Computed values

AgHgMnI₅ [P2₁, No. 4] was studied in a study of an altermagnet's splitting in HSE06 (with r2SCAN+rVV10's k-mesh correction), where its mean altermagnetic splitting in HSE06 equals 0.018 eV.
Within HSE06 with spin-orbit coupling, NaAuS [Cmcm] is found to have an excess of the least direct gap over the band gap by HSE06 with spin-orbit coupling of 0.25 eV and a narrowing of HSE06's band gap by spin-orbit coupling of 0.11 eV.
Within r2SCAN+U, Mn₃VO₆ [P-3m1, No. 164] is found to have an energy of formation of -2.11 eV per atom.
Mn₂CoNiSb₂ [P-4m2, No. 115] was studied in r²SCAN, where its net moment equals 1.20 μB per atom.
Ca2CdSb2 [Pnma] was studied in r2SCAN+rVV10, where its volume equals 29.3 Å³ per atom. Experiment gives it a volume of 29.25 Å³/atom (120 K, diffraction).
DyRhGe₂ [Immm, No. 71] was studied in r²SCAN, where its density equals 9.11 g/cm³, its energy above competing phases equals -15 meV/atom and its states at Fermi level equals 0.25 per eV per atom.
Within rev-vdW-DF2, SCl₆ [R3m, No. 160] is found to have an energy of formation of -0.24 eV per atom.
BiCrO₃ [Cmcm, No. 63] was studied in r2SCAN+U, where its density equals 8.63 g/cm³ and its energy above competing phases equals 70 meV/atom. Experimentally, BiCrO3 (perovskite, C2/c) has a density of 8.715 g/cm³ (from unit-cell volume).
LiYb₂In₃ [P-6m2, No. 187] was studied in r²SCAN, where its energy of formation equals -0.44 eV per atom.
Within r2SCAN+rVV10, Cs₂InAsI₆ [Fm-3m, No. 225] is found to have a volume of 42.6 Å³ per atom.
Hf₅Sn₂Te₃Se₉ [Pm, No. 6] was studied in r2SCAN+rVV10, where its density equals 6.88 g/cm³, its energy above competing phases equals 60 meV/atom and its cohesive energy equals 4.97 eV/atom.
Rb₅Co₂S₅ [P2₁/m, No. 11] was studied in r²SCAN, where its energy of formation equals -0.96 eV per atom.